Q: What does GFN1-xTB (tight binding) give for GeSi3 in P3m1 (+1.5% biaxial strain in the (0001) plane)?
A: The hole mass (harmonic mean over directions) is 0.311 m_e, the energy relative to the unstrained cell is 5.322 meV/atom and the mean in-plane stress, positive in tension is 2.454 GPa.

Q: What does DFT (PBE) give for cuprite copper(I) oxide (uniaxial strain ε = +0.75% along [001])?
A: The lowest optical phonon at the zone centre (negative if imaginary) is 66.53 cm⁻¹.

Task: estimate the PET-OMAD-S (machine-learned potential) result for ordered Hg₀.₄Zn₀.₆S₀.₈Se₀.₂ in Imm2.
Answer: volume 22.1 Å³/atom

Task: estimate the DFT (PBEsol) result for SnHfSiO₆ in P2 (uniaxial strain ε = -1% along [010]).
Answer: energy relative to the unstrained cell 0.227 meV/atom and uniaxial stress, positive in tension -0.370 GPa

Q: What does PET-OMat-S (machine-learned potential) give for nickel monoboride (NiB) in P6₃/mmc (ε_biax = +3% in the (0001) plane)?
A: The energy relative to the unstrained cell is 16.14 meV/atom and the mean in-plane stress, positive in tension is 9.824 GPa.

Task: estimate the DFT (PBEsol) result for a free-standing 2D crystal of gallium telluride (GaTe) (uniaxial strain of +3% in the sheet plane, transverse to the shortest primitive vector, no Poisson relaxation).
Answer: energy relative to the unstrained cell 5.017 meV/atom and uniaxial stress, positive in tension 1.651 N/m

Task: estimate the PBE0@PBE result for ordered K₀.₅Li₀.₅HO in P-4m2.
Answer: computed band gap 5.95 eV

Q: What does MACE-MPA-0 (machine-learned potential) give for hcp Al in P63/mmc (remark: without LO-TO splitting)?
A: The highest zone-center phonon is 234 cm-1.

Q: What does CHGNet 0.3.0 (machine-learned potential) give for NaBaNbBiO₆ in F-43m (at a pressure of 4 GPa)?
A: The volume is 14.8 Å³/atom.

Experiment gives unstrained Y2Mn2O7 (Fd-3m) a saturation moment per atom of 0.4818 μB (powder, 5 K, magnetization versus field).
Task: estimate the DFT (PBEsol) result for pyrochlore Y₂Mn₂O₇ (uniaxial strain ε = -1.5% along [001]).
Answer: magnetic moment 0.55 μB/atom

When ThP (Fm-3m) is measured, the formation enthalpy is -83.2 kcal/mol (single crystal, 298 K).
Q: What does PET-OMat-S (machine-learned potential) give for ThP in Pm-3m?
A: The formation energy is -1.18 eV/atom.

Task: estimate the DFT (PBE) result for GaNO₄ in P3₂21 (remark: doubtful).
Answer: hole mass (harmonic mean over directions) 3.211 m_e

Task: estimate the LAK result for Sr₂HfRuO₆ in C2/m.
Answer: density of states within about 0.2 eV of the Fermi level 0.281 states/eV per atom, spin polarisation near the Fermi level -100 % and largest spin moment on one atom 1.442 μB

Q: What does DFT (PBE) give for CuAu-ordered Ga₀.₅Al₀.₅N (remark: without LO-TO splitting)?
A: The highest zone-center phonon is 671 cm-1.

Task: estimate the DFT (PBE) result for Cs₃GaP₂ in C2/c (remark: doubtful).
Answer: hole mass (harmonic mean over directions) 2.152 m_e

Task: estimate the BLYP result for LiMgP in P4/nmm.
Answer: hole mass (harmonic mean over directions) 0.611 m_e